DFT results

Calculations on the (010) surface plane of Ca₂Si₂As₃Br₃ [Cm, No. 8] (4.1 Å film) with PBEsol yield an E_vac − E_VBM of 5.03 eV. Calculations on the (100) surface of Mg2SnSiN4 [I-4] (4.7 Å film) with LDA yield an E_vac − E_VBM of 4.75 eV. With PBE, we obtain for the (11-20) surface of BaAlSiH [P3m1] (10.8 Å film) an E_vac − E_VBM of 3.71 eV. With r²SCAN, we obtain for the (010) surface plane of In₃GaN₄ [Cm, No. 8] (3.5 Å film) an E_vac − E_VBM of 5.55 eV. With PBE, we obtain for the (112̄0) surface plane of ScZnAlO₄ [R3m, No. 160] (4.9 Å film) an E_vac − E_VBM of 5.83 eV. Calculations on a sheet of Ge2SSe with revPBE yield an E_vac − E_VBM of 4.24 eV. Calculations on the (112̄0) surface plane of NaBiSSe [R3m, No. 160] (6.1 Å film) with PBE yield an E_vac − E_VBM of 4.62 eV. With PBE, we obtain for a V_Te (q = 0) center (site 1 of 4) in a sheet of MoTe₄Br (36-atom cell) an E_vac − E_VBM of 4.92 eV. With PBE+D3(BJ), we obtain for a film with its surfaces parallel to the (0001) planes of silica (SiO₂) (about 7 Å thick) an E_vac − E_VBM of 8.51 eV. With LAK, we obtain for the (100) surface plane of β-GaAlO₃ [C2/m, No. 12] (17.7 Å film) an E_vac − E_VBM of 7.25 eV. With HSE06@PBE, we obtain for the (110) surface of 3C-SiC [F-43m] (7.7 Å film, hydrogen-capped) an E_vac − E_VBM of 5.69 eV. Calculations on the (010) surface plane of AgPS₃ [C2/m, No. 12] (13.5 Å film) with LAK yield an E_vac − E_VBM of 5.67 eV. With LDA, we obtain for the (112̄0) surface plane of In₂Al₃P₄As [R3m, No. 160] (6.0 Å film) an E_vac − E_VBM of 5.47 eV. With HSE03, we obtain for the (100) surface plane of In₂GaAs₃ [I4̄m2, No. 119] (8.4 Å film) an E_vac − E_VBM of 5.15 eV. With PBEsol+D3(BJ), we obtain for a sheet of hexagonal GaTe [P63/mmc] (4 layers) an E_vac − E_VBM of 4.40 eV. In experiments on GaTe (C2/m), the ionisation energy is 4.95 eV. Calculations on a nanosheet of magnesium alanate (MgAl₂H₈) [P3̄m1, No. 164] (2 layers) with SCAN yield an E_vac − E_VBM of 8.14 eV. With BLYP, we obtain for the (010) surface plane of ScAlN₂ [C2/m, No. 12] (6.0 Å film) an E_vac − E_VBM of 3.41 eV. Calculations on the (001) surface of rutile TiO2 [P42/mnm] (5.8 Å film) with r²SCAN yield an E_vac − E_VBM of 7.13 eV. Experimentally, the (001) surface of TiO2 (P42/mnm) has an ionisation energy of 7.36 eV (single crystal, (001) face, photoelectron spectroscopy). Calculations on the (112̄0) surface plane of magnesium silicon nitride (MgSiN₂) [R3̄m, No. 166] (8.5 Å film) with PBEsol yield an E_vac − E_VBM of 4.65 eV. With HSE06@PBE, we obtain for a sheet of Hf2ZrS4Te2 [C2/m] (2 layers) an E_vac − E_VBM of 5.90 eV. With PBE, we obtain for the (010) surface of Sn2SiGe3 [Cm] (6.3 Å film, hydrogen-capped) an E_vac − E_VBM of 4.38 eV. Calculations on the (010) surface plane of brannerite-type cadmium metavanadate [C2/m, No. 12] (3.5 Å film) with PBEsol yield an E_vac − E_VBM of 7.65 eV. With PBE+D3(BJ), we obtain for a nanosheet of calcium bromide (CaBr₂) an E_vac − E_VBM of 7.94 eV. Calculations on a nanosheet of α-germanium selenide [Pnma, No. 62] (1 layer) with LDA yield an E_vac − E_VBM of 4.37 eV. As measured, GeSe (orthorhombic (GeS-type, Pnma)) has an ionisation energy of 5.47 eV (photoemission).